First-principles data

Q: What does PBEsol+DMFT give for Sc4IrNi2Zn in R-3m, no. 166 (under uniaxial strain of -1.5% in the [1-100] direction)?
A: The largest lasting moment of a d shell in the paramagnet is 0.092 μB, the largest instantaneous moment of a d shell is 1.015 μB and the mass enhancement of the quasiparticles is 1.140.

Task: estimate the rVV10 result for Sc5Ga4 in C2/m, no. 12 (remark: doubtful: it includes the strain energy of another functional's geometry).
Answer: formation energy -0.5 eV per atom

Q: What does r²SCAN give for Cs3AuGe4 in Pmmn, no. 59 (ε_biax = -1.2% in the (001) plane)?
A: The calculated band gap is 1.1 eV.

Q: What does r²SCAN give for MnAu3Cd in P21/m?
A: The volume is 18 Å³ per atom.

Q: What does PBEsol+DMFT give for HfCuIr2Co2Al2 in P-4m2, no. 115 (ε_biax = -3% in the (001) plane)?
A: The largest lasting moment of a d shell in the paramagnet is 0.291 μB, the largest instantaneous moment of a d shell is 1.415 μB and the mass enhancement of the quasiparticles is 1.524.

Task: estimate the GGA-PBEsol result for Gd2NiZn3 in Pmm2, no. 25 (under uniaxial strain of -0.75% in the [010] direction).
Answer: lattice constant a 3.485 Å, lattice constant b 4.310 Å, lattice constant c 7.531 Å, density 8.357 g/cm³, mean distance to the nearest neighbour 2.636 Å and shortest distance from Ni to its first shell of neighbours 2.489 Å

Task: estimate the GGA-PBEsol result for LuScCu2O2Se2 in P4mm, no. 99 (remark: doubtful).
Answer: static dielectric constant 27

In experiments on Ni3In (Pm-3m), a = 3.75 Å (powder).
Task: estimate the r²SCAN result for Ni3In in Pm-3m, no. 221 (FM).
Answer: lattice constant a 3.702 Å, density 9.519 g/cm³ and mean distance to the nearest neighbour 2.618 Å

Task: estimate the rev-vdW-DF2 result for Ir2Se3 in R-3m, no. 166.
Answer: density of states within about 0.2 eV of the Fermi level 0.781 states/eV per atom

Task: estimate the SOGGA result for Mn2FeAl3 in P4/mmm (+2% biaxial strain in the (001) plane, other dimensions held).
Answer: magnetic moment 0.0 μB per atom

Task: estimate the CAM-B3LYP result for In3Ga4AlAs8 in Pm (+2% biaxial strain in the (010) plane).
Answer: calculated band gap 2.7 eV

Task: estimate the r2SCAN+D3(BJ) result for SOCl2 in P21/c, no. 14 (2 GPa) (remark: doubtful).
Answer: hole mass (harmonic mean over directions) 3.234 m_e

Q: What does Stillinger-Weber (force field) give for 8H-ZnS in P63mc (-1.2% biaxial strain in the (11-20) plane)?
A: The energy relative to the unstrained cell is 1.828 meV/atom and the mean in-plane stress, positive in tension is -1.298 GPa.

As measured, Fe2P (hexagonal, P-62m) has a saturation moment per atom of 0.98 μB.
Q: What does SCAN+rVV10 give for Fe2P in I4/mcm?
A: The magnetic moment is 1.0 μB per atom.

Task: estimate the r²SCAN result for Co2Pt in C2/m, no. 12 (ferromagnetic alignment).
Answer: magnetic moment 1.4 μB per atom

Q: What does r²SCAN give for TaWCo3Al3 in Pmm2, no. 25?
A: The density of states within about 0.2 eV of the Fermi level is 0.471 states/eV per atom, the spin polarisation near the Fermi level is 8.26 % and the largest spin moment on one atom is 1.839 μB.